DFT results

- GeSe [P4/nmm], in the unit cell of GeS: optB88-vdW calculated energy band gap 0.00 eV; vs experiment: unstrained GeSe (orthorhombic, Pnma): band gap 1.16 eV
- InAl3P3As [P3m1]: r²SCAN calculated energy band gap 1.77 eV
- ZrAgSn [I4mm]: r2SCAN+D3(BJ)-ATM calculated energy band gap 0.00 eV
- ZnN6 [C2]: HSE06 calculated energy band gap 5.26 eV
- Zn5HgO6 [C2/m]: r2SCAN-L calculated energy band gap 0.00 eV
- RbCdSbBr6 [P312]: DD-RSH-CAM calculated energy band gap 4.92 eV
- CdSiF6 [R-3]: DD-r2SCANH+SOC calculated energy band gap 11.39 eV
- LuCuSe2 [Pnma], in the unit cell of ScCuSe2: GGA-PBEsol calculated energy band gap 0.84 eV
- Zn3ZrTi2N6 [P31m]: LC-ωPBE calculated energy band gap 7.32 eV
- SiC [Cmmm]: r2SCAN+D3(BJ) calculated energy band gap 0.00 eV; vs experiment: SiC (6-layer polytype, P63mc): band gap 3.02 eV (optical)
- Ru4Al3Ge [Pmmm]: HSE06 calculated energy band gap 0.00 eV
- Ca2SbN3 [C2/c]: GW (G₀W₀@HSE06) calculated energy band gap 2.83 eV
- Ga3BN2P2 [P-4m2], in the unit cell of Al3BN2P2: HSE06 calculated energy band gap 1.25 eV
- Fr2Ag3I2Br3 [C2/m]: DD-PBE0 calculated energy band gap 4.16 eV
- PtSeSO8 [Cm], biaxially strained by +0.8% in the (010) plane: MGGAC calculated energy band gap 2.72 eV
- CaO [P6_3/mmc], biaxially strained by +1.5% in the (0001) plane: HISS calculated energy band gap 5.53 eV; vs experiment: unstrained CaO (Fm-3m): optical gap 6.9 eV (at an unstated temperature)